{"compound": "HfAgKF6", "space_group": "No. 149", "method": "HSE06", "formation energy [eV/atom]": -3.14}
{"compound": "Ag4S3O3", "space_group": "P1", "method": "r2SCAN", "volume [Å³/atom]": 16.8}
{"compound": "LuSrBaAsO6", "space_group": "No. 216", "method": "r2SCAN", "density [g/cm³]": 7.259, "mean distance to the nearest neighbour [Å]": 2.083, "lattice constant a [Å]": 8.054, "mean distance from Ba to its 12 nearest neighbours [Å]": 2.852, "mean distance from Sr to its 12 nearest neighbours [Å]": 2.852}
{"compound": "Ba2N", "space_group": "No. 129", "method": "HSE06", "calculated band gap [eV]": 0.00, "expt.": "Ba2N (R-3m): band gap 0 eV (metallic, no gap)"}
{"compound": "Pd2TlRbCs2S4", "space_group": "No. 8", "method": "MACE-MPA-0 (machine-learned potential)", "bulk modulus [GPa]": 22}
{"compound": "CsPbCO3F", "space_group": "P-6m2", "method": "PBEsol0", "calculated smallest direct gap [eV]": 5.676}
{"compound": "1T-TaS2", "system": "(0001) biaxial strain, ε = -1.2%", "method": "TM", "density of states within about 0.2 eV of the Fermi level [states/eV per atom]": 0.471, "mean Fermi velocity [10⁵ m/s]": 5.507}
{"compound": "KNO3", "space_group": "R3m", "method": "LC-ωPBE", "calculated band gap [eV]": 10.84}